LaLuO<sub>3</sub> (space group Pm-3m) / PBEsol / volume 14.8 Å³ per atom
Sr2AlNbO6 (space group C2/m) / PBEsol / mean distance from the Al site to its 6 nearest neighbours 1.909 Å
BaRu<sub>2</sub>SbP (space group I4mm) / BLYP / theoretical band gap 0.00 eV
W<sub>4</sub>Ru<sub>5</sub>Al (space group P4/mmm) / PET-OMat-S (machine-learned potential) / shear modulus (Hill average) 110.2 GPa / Young's modulus (Hill average) 291.3 GPa / elastic constant C11 436.1 GPa / elastic constant C12 140.1 GPa / elastic constant C13 238.7 GPa / elastic constant C33 349.2 GPa
SrGeCl6 (space group R-3m) / PBEsol (remark: without LO-TO splitting) / top optical phonon 308 cm⁻¹
ordered ZnSe<sub>0.5</sub>S<sub>0.5</sub> (space group P-4m2) / r2SCAN / theoretical band gap 2.18 eV
TaV2N3 (space group R32) / HSE06 / volume 9.2 Å³ per atom
CsCl-type CsBr (space group Pm-3m) / PBEsol / mean electron mass 0.29 electron masses
Ru3Co2 (space group I4/mmm), -1.2% uniaxial strain along [001] / LDA / energy relative to the unstrained cell 1.620 meV/atom / uniaxial stress, positive in tension -3.579 GPa
CdZn3Te4 (space group I-42m) / Stillinger-Weber (force field) / bulk modulus 51 GPa
Tl<sub>2</sub>LiMnH<sub>6</sub> (space group P-3m1), on the lattice of Cs2LiMnH6 / r2SCAN+rVV10 / net moment 0.21 μB per atom
Hf<sub>2</sub>TiMo<sub>9</sub> (space group Immm) / HSE06 / density of states within about 0.4 eV of the Fermi level 0.503 states/eV per atom
Re2AlGaSi2 (space group P21/m) / HSEsol (remark: doubtful: it includes the strain energy of another functional's geometry) / energy relative to the P4mm order 3.757 meV/atom
CoReS<sub>4</sub> (space group Cmmm) / TPSS / density of states within about 0.2 eV of the Fermi level 0.830 states/eV per atom
D019 WCo3 (space group P63/mmc), +2.4% biaxial strain in the (0001) plane / PBEsol / volume 11.5 Å³ per atom [experiment: unstrained WCo3 (P63/mmc): volume = 11.69 Å³/atom (diffraction)]
Ca<sub>5</sub>Pb<sub>4</sub>Al (space group P4/mmm) / PET-OMAD-S (machine-learned potential) / bulk modulus 34 GPa
PbO (space group P6<sub>3</sub>mc) / r2SCAN+rVV10 / volume 21.0 Å³ per atom [experiment: PbO (P4/nmm): volume = 19.83 Å³/atom (295 K, diffraction)]
ZrMoNi<sub>2</sub>Si<sub>4</sub> (space group P4mm) / r2SCAN / volume 14.0 Å³ per atom
ordered Ga<sub>0.5</sub>Al<sub>0.5</sub>Se (space group P-6m2) / r2SCAN+D3(BJ) / volume 24.7 Å³ per atom
MnFeCo3Ni3 (space group Cccm), +2% biaxial strain in the (001) plane / r2SCAN / volume 11.3 Å³ per atom
Nb<sub>5</sub>C<sub>4</sub>N (space group R-3m) / HSE06 / density of states within about 0.2 eV of the Fermi level 0.350 states/eV per atom
MgBi<sub>2</sub>O<sub>4</sub> (space group C2/m) / MACE-MPA-0 (machine-learned potential) / energy of formation -1.65 eV per atom
Cd3Hg5Se4Te4 (space group R3m) / PET-OMat-S (machine-learned potential) / elastic constant C44 11.74 GPa / Poisson's ratio (Hill average) 0.337 / longitudinal speed of sound in a polycrystal 2.866 km/s / transverse speed of sound in a polycrystal 1.423 km/s / elastic Debye temperature 147.4 K
BaSb<sub>4</sub> (space group P2<sub>1</sub>/c) / PBEsol / mean distance from the Ba site to its 6 nearest neighbours 3.508 Å